Crystal  Symmetry  Case  expt.  Functional  Result
LiGeSbTe3  Cm  no spin  -  r²SCAN  volume 28.7 A^3/atom
GdPd2Al3  P6/mmm, #191  -  volume 17.60 Å³/atom (diffraction)  r²SCAN  volume 17.6 A^3/atom
Pr2Nd3Se6  C2/m, #12  -  -  r2SCAN, from the optical spectrum  free-carrier plasma frequency ωp 4.07 eV
NaSrAs(0001) surface  P-62m, #189  -  -  r²SCAN  specific surface energy 0.82 J/m²